| compound | space group | method | V/N [Å³ per atom] | expt. |
|---|---|---|---|---|
| Li2ZnSnSe4 | Pc | rev-vdW-DF2 | 25 | volume = 24.45 Å³/atom (296 K, diffraction) |
| Cs2ZnGe3Se8 | P2_12_12_1 | HSE06+D3 | 29 | volume = 30.14 Å³/atom (293 K, diffraction) |
| clathrate-I Ba4Au3Ge20 | - | DFT-r2SCAN | 24 | volume = 23.32 Å³/atom (diffraction) |
| Ni2SiO4 | Fd-3m | RPBE | 10 | volume = 9.30 Å³/atom (293 K, diffraction) |
| NH4Cl phase III | - | r2SCAN0 | 9 | - |
| CsCl-type ScAu | - | AM05 | 19 | volume = 19.14 Å³/atom (diffraction) |
| CeRu4P12 | Im-3 | rVV10 | 16 | - |
| orthorhombic K3SbS4 | - | rev-vdW-DF2 | 29 | volume = 29.12 Å³/atom (diffraction) |
| Na6Si3OS8 | P2_1/c | vdW-DF-cx | 22 | - |
| antifluorite Be2B | Fm-3m | r2SCAN+D4 | 8 | volume = 8.49 Å³/atom (diffraction) |
| Zr5Sn3 | P63/mcm | PBE0 | 22 | - |
| Ti5Ge3 | P6_3/mcm | MS2 | 16 | volume = 16.06 Å³/atom (diffraction) |
| kagome CsTi3Bi5 | - | rev-vdW-DF2 | 30 | - |
| ThS | Fm-3m | r2SCAN+D4 | 23 | volume = 22.93 Å³/atom (diffraction) |
| HgIn2S4 | Fd-3m | r2SCAN0 | 23 | volume = 22.57 Å³/atom (diffraction) |
| α-NbO2 | I41/a | DFT-PBE | 12 | volume = 11.72 Å³/atom (diffraction) |
| hcp Gd | P63/mmc | DFT-r2SCAN | 34 | volume = 33.10 Å³/atom (diffraction) |
| NbI5 | P-1 | revTPSS | 42 | volume = 37.95 Å³/atom (diffraction) |
| layered perovskite La2Ti2O7 | P2_1 | DFT-PBEsol | 12 | volume = 12.65 Å³/atom (diffraction) |
| rock-salt ScN | Fm-3m | PET-OMat (a learned potential that was trained on PBE), at its own relaxed structure and not DFT's | 12 | volume = 11.46 Å³/atom (diffraction) |
| Tl6SI4 | P4/mnc | DFT-r2SCAN | 39 | volume = 36.69 Å³/atom (293 K, diffraction) |
| schreibersite (Fe3P) | - | revPBE+D3 | 11 | - |
| CsCl-type CsI | Pm-3m | DFT-HSE06 | 50 | volume = 47.62 Å³/atom (diffraction) |
| KTA (KTiO(AsO4)) | - | DFT-PBEsol | 15 | volume = 14.43 Å³/atom (293 K, diffraction) |